First-principles data

## RaMnTeO6 [P312], at 4 GPa
DD-r2SCANH results
net magnetization: 0.33 μB/atom

## Cr₂Cu₂Sr₂TeS₅ [Pm], lattice fixed to that of Ba₂Cu₂Cr₂TeS₅
LDA results
net magnetization: 0.50 μB/atom

## CuAs₂O₆ [P1̄], uniaxial [010] strain of -2.4%, laterally clamped
r2SCAN+D3(BJ) results
net magnetization: 0.11 μB/atom

## Co₆Hf₂B [Fm3̄m]
PBEsol results
net magnetization: 0.21 μB/atom

## FeOsSrO₆ [P3̄1m]
PBEsol results
remark: not the ground state
net magnetization: 0.30 μB/atom

## VCa₂O₄ [I4̄2d], AFM, alternating (001) planes
HSE06 results
net magnetization: 0.00 μB/atom

## Sn₄PtIr₃Mn₄ [P4̄3m], parallel spins
r2SCAN results
net magnetization: 1.31 μB/atom

## H4MnO2F2 [C2/m]
r2SCAN+rVV10 results
net magnetization: 0.56 μB/atom

## RbCrS2O8 [P-3]
Hartree-Fock results
net magnetization: 0.25 μB/atom
lab value: saturation moment per atom 0.25 μB (powder, 1.8 K, magnetisation against field)

## Al₂AuNi₃ [P6/mmm], lattice fixed to that of Ni₃AuIn₂
PBEsol results
remark: doubtful
net magnetization: 0.00 μB/atom

## VHfSeTe₃ [Pm], lattice fixed to that of HfNbSeTe₃
HSE06 results
net magnetization: 0.25 μB/atom

## ReMnBa₂O₆ [Fm3̄m]
PBE+U results
net magnetization: 0.40 μB/atom
lab value: saturation moment per atom 0.391 μB

## CoIr5Si3 [I-4m2]
HSE12s results
remark: doubtful
net magnetization: 0.20 μB/atom

## stibivanite (Sb₂VO₅) [C2/c], AFM, alternating (001) planes
r2SCAN results
net magnetization: 0.00 μB/atom

## ZnNi₂Mn [R3̄m]
SOGGA11 results
remark: not the ground state
net magnetization: 0.00 μB/atom

## CrCoRbF₆ [P312]
PBEsol+SOC results
net magnetization: 0.67 μB/atom

## Ni₁₄PtFe [Amm2], (100) plane strained biaxially by -2.25%
HISS results
net magnetization: 0.94 μB/atom

## GaFe₂Ti [Fm3̄m], (001) plane strained biaxially by +1.5%
LDA (VWN) results
net magnetization: 0.23 μB/atom

## CoLiNaS₂ [Cm]
LDA results
net magnetization: 0.00 μB/atom

## Au₅Co [P4/mmm], +1.5% biaxial strain parallel to (001), zero out-of-plane strain
r2SCAN+rVV10 results
remark: doubtful: the run may have ended in a false, metastable or unconverged electronic or spin state
net magnetization: 0.33 μB/atom

## SnNi₈Gd₂Ge [Immm]
r2SCAN results
net magnetization: 1.19 μB/atom

## Mg₃Ir₄Fe [P4/mmm]
r2SCAN+rVV10 results
net magnetization: 0.47 μB/atom

## Bi₂Np [Cmce]
PBEsol results
net magnetization: 1.28 μB/atom

## RhSmP [I4₁md], lattice fixed to that of LaRhP
HSE12s results
net magnetization: 1.70 μB/atom